DFT results

Calculations on α-cristobalite silicon dioxide(1 0 0) (d$_{slab}$ = 7.6 Å) with HSE06@PBE yield a calculated smallest direct gap of 7.368 eV. Experiment gives bulk SiO2 (P42/mnm) an optical gap of 8.75 eV (single crystal, 290 K, optical absorption threshold).

With PBE0@PBE, we obtain for an isolated sheet of r-boron nitride (3L) a calculated smallest direct gap of 6.518 eV. Measurements on BN (hexagonal (h-BN), P63/mmc) find a smallest direct gap of 6.45 eV (film, doped, 300 K, photocurrent excitation spectroscopy).

With r²SCAN, we obtain for GaAlO$_3$(11$\bar{2}$0) in No. 148 (d$_{slab}$ = 7.4 Å) a calculated smallest direct gap of 3.037 eV. In the lab, GaAlO3 (alloy, R-3c) shows a band gap of 6.45 eV (film, XPS energy-loss onset).

Calculations on Cu$_3$BrI$_2$ in No. 44 with HSE06 yield a calculated smallest direct gap of 2.405 eV.